Computed values

[HSE06] cubic MgY3C (No. 221), +3% axial strain along [110] at fixed cross-section (remark: without LO-TO splitting): highest optical phonon frequency at Γ = 286 cm⁻¹
[PET-MAD-S 1.6 (machine-learned potential)] cubic Ru2Ge (No. 225) (remark: without LO-TO splitting): highest optical phonon frequency at Γ = 266 cm⁻¹
[r²SCAN] trigonal ordered In0.25Ga0.75As0.75Sb0.25 (No. 156) (remark: without LO-TO splitting): highest optical phonon frequency at Γ = 256 cm⁻¹
[PET-MAD-S 1.6 (machine-learned potential)] cubic Zr7In (No. 225) (remark: without LO-TO splitting): highest optical phonon frequency at Γ = 171 cm⁻¹
[MACE-MPA-0+D3(BJ) (machine-learned potential)] monoclinic NaGaSTe (No. 9) (remark: doubtful: it relaxed to a cell whose proportions differ from the given one's by over 8%; without LO-TO splitting): highest optical phonon frequency at Γ = 342 cm⁻¹
[EAM (force field)] hexagonal ZrNiCuAl (No. 187) (remark: without LO-TO splitting): highest optical phonon frequency at Γ = 303 cm⁻¹
[PBEsol] Cd3ZnS4 (P-4m2) (remark: without LO-TO splitting): highest optical phonon frequency at Γ = 303 cm⁻¹
[LDA] BaO (P63/mmc) (remark: without LO-TO splitting): highest optical phonon frequency at Γ = 265 cm⁻¹; vs measured: BaO (Fm-3m): highest zone-centre phonon = 146 cm⁻¹ (infrared TO mode)
[HSE06] cubic PtSi2 (No. 225) (remark: without LO-TO splitting): highest optical phonon frequency at Γ = 310 cm⁻¹
[MACE-MPA-0 (machine-learned potential)] orthorhombic ordered Cs0.5Rb0.5O (No. 44) (remark: without LO-TO splitting): highest optical phonon frequency at Γ = 751 cm⁻¹
[PBEsol] orthorhombic CaMgRh2C2 (No. 69), in the unit cell of CaMgRh2N2 (remark: without LO-TO splitting): highest optical phonon frequency at Γ = 1006 cm⁻¹
[PBEsol] tetragonal MnZnGe (No. 129) (remark: not the ground state; without LO-TO splitting): highest optical phonon frequency at Γ = 285 cm⁻¹
[r²SCAN] tetragonal ordered In0.8Al0.2As (No. 119) (remark: without LO-TO splitting): highest optical phonon frequency at Γ = 347 cm⁻¹
[r²SCAN] tetragonal Ba4PbO5 (No. 79), (001) in-plane biaxial strain of +3% (remark: without LO-TO splitting): highest optical phonon frequency at Γ = 398 cm⁻¹
[BEEF-vdW] rhombohedral LaLiSTe (No. 166) (remark: without LO-TO splitting): highest optical phonon frequency at Γ = 335 cm⁻¹
[HSE12] L12 VRh3 (remark: without LO-TO splitting): highest optical phonon frequency at Γ = 253 cm⁻¹